Calculated properties

Within r2SCAN+rVV10, PdOsS3 (P-1) is found to have a volume of 16.9 Å³ per atom.
Ga4O3 (Pca21) was studied in r2SCAN meta-GGA, where its volume equals 15.0 Å³ per atom.
SnMoSe5 (P1) was studied in r2SCAN+rVV10, where its volume equals 26.4 Å³ per atom.
GaAlBN3 (Cc) was studied in r2SCAN meta-GGA, where its volume equals 9.0 Å³ per atom.
Within HSE06 hybrid DFT, NaMn3CrSe5 (Ama2) is found to have a volume of 20.4 Å³ per atom.
Within r2SCAN meta-GGA, Mg2TaO4 (C2221) is found to have a volume of 11.3 Å³ per atom.
ScIn2N3 (P3m1) was studied in r2SCAN meta-GGA, where its volume equals 14.1 Å³ per atom.
Th2BeSi (Pmmm) was studied in r2SCAN meta-GGA, where its volume equals 22.9 Å³ per atom.
BaCr5Fe3 (Amm2) was studied in r2SCAN meta-GGA, where its volume equals 18.5 Å³ per atom.
Within r2SCAN+rVV10, ZnIn2SnSb4 (P4/mmm) is found to have a volume of 26.7 Å³ per atom.
AlRhS3 (P21/m) was studied in r2SCAN+rVV10, where its volume equals 17.4 Å³ per atom.
Within r2SCAN+rVV10, PdAs2S4 (P21/c) is found to have a volume of 21.5 Å³ per atom.
MgSiP2 (P41212) was studied in r2SCAN meta-GGA, where its volume equals 21.6 Å³ per atom. Measurements on MgSiP2 (I-42d) find a volume of 20.65 Å³/atom (diffraction).
Within r2SCAN meta-GGA, multilayer Ti3C2 MXene is found to have a volume of 12.3 Å³ per atom.
HfNbFe4Sn2 (P4/mmm) was studied in r2SCAN meta-GGA, where its volume equals 15.2 Å³ per atom.
Within r2SCAN meta-GGA, Ir2Au3 (P4/nmm) is found to have a volume of 16.1 Å³ per atom.